Crystal	Space group	System	Theory	Remark	Result	observed
ZnBe3Se3Te	Pm	-	GW (G0W0@HSE06)	-	computed E_g (direct) 3.375 eV	-
InLiCs2Cl6	Fm-3m	pressurized to 1 GPa	DFT-r2SCAN	-	volume per atom 26.6 Å3/atom	InLiCs2Cl6 (R-3m) at ambient pressure: volume = 28.02 Å³/atom (diffraction)
ordered TaZr0.5Ti0.5N2	Cmmm	-	DFT-PBEsol	-	B_0 320 GPa	-
CsNaCdO2	C2/m	-	MACE-MPA-0 (machine-learned potential)	without LO-TO splitting	highest Γ-point phonon frequency 436 cm⁻¹	-
Ru2MoZr3Si3	Amm2	-	DFT-HSE06	-	volume per atom 15.9 Å3/atom	-
CV2	P-3m1	uniaxial strain ε = +3% along [0001]	DFT (LDA)	without LO-TO splitting	highest Γ-point phonon frequency 708 cm⁻¹	-
Mo3V	Fm-3m	-	DFT-PBEsol	-	volume per atom 14.7 Å3/atom	-
Zr2HfCN2	Imm2	-	DFT (LDA)	-	density of states within about 0.2 eV of the Fermi energy 0.281 states/eV per atom	-
Sr2AsCl	R-3m	ε_biax = +3% in the (0001) plane	DFT-r2SCAN	-	static k value 14.7	-
alpha-calcium fluoride	-	uniaxial strain ε = +1.5% along [110]	WC	-	computed E_g (direct) 7.506 eV	unstrained CaF2 (Fm-3m): smallest direct gap = 12.1 eV (far-UV reflectance)
Cs5AgCl4	I4/mmm	-	PET-MAD-S 1.6 (machine-learned potential)	-	frequency of the lowest Γ-point optical mode (negative values denote imaginary frequencies) 17.32 cm⁻¹	-
L12 Co3Ta	-	-	DFT-PBEsol	-	volume per atom 11.6 Å3/atom	volume = 12.36 Å³/atom (diffraction)
ZnCdMgO3	P3m1	ε_biax = -0.5% in the (0001) plane	DFT-r2SCAN	-	a 3.301 angstrom; c-axis lattice parameter 8.381 angstrom; density 5.252 g/cm3; average nearest-neighbor distance 1.995 angstrom; min. Cd–1NN distance 2.164 angstrom; longest Cd–X distance (X = first-shell neighbor) 2.200 angstrom	-
Pd2B	Pnnm	-1% uniaxial strain along [001]	HSEsol	-	volume per atom 12.2 Å3/atom	unstrained Pd2B (Pnnm): volume = 12.47 Å³/atom (diffraction)
ordered Mg0.75Cd0.25Te0.25S0.75	R3m	uniaxial strain ε = -0.5% along [11-20]	r2SCAN50	-	computed E_g (direct) 4.930 eV	-
GaTi3C	Cmcm	uniaxial strain ε = -1.6% along [001]	MACE-MPA-0 (machine-learned potential)	-	frequency of the lowest Γ-point optical mode (negative values denote imaginary frequencies) 116.5 cm⁻¹	-
ZnHfN2	R-3m	-	GLLB-SC	-	hole effective mass (harmonic mean over directions) 0.640 mₑ	-
Sr2Ir2GaGe	P4mm	-	PET-OMAD-S (machine-learned potential)	-	Hill-averaged shear modulus G_H 37.10 GPa; Hill-averaged Young's modulus 88.99 GPa; C11 133.1 GPa; C12 33.03 GPa; C13 28.03 GPa; C33 49.91 GPa	-
KRbS5	Cm	-	EV93	-	electron effective mass m* 1.01 mₑ	-
ordered In0.2Sc0.2Al0.6N	R3m	uniaxial strain ε = +1.2% along [0001]	DFT-HSE06	-	volume per atom 12.2 Å3/atom	-
stannite SnHgCu2Te4	-	under +2.25% shear between [110] and [001]	MACE-MPA-0 (machine-learned potential)	without LO-TO splitting	highest Γ-point phonon frequency 166 cm⁻¹	-
Fe3WSi2	P4/mmm	-	HSE03	-	computed E_gap 0.00 eV	-
tungsten(VI) dichloride dioxide	Pmc21	ε_biax = -2% in the (100) plane	rVV10	without LO-TO splitting	highest Γ-point phonon frequency 987 cm⁻¹	-
Sn3Fe6Si2Ge	Immm	-	DFT-r2SCAN	-	computed E_gap 0.00 eV	-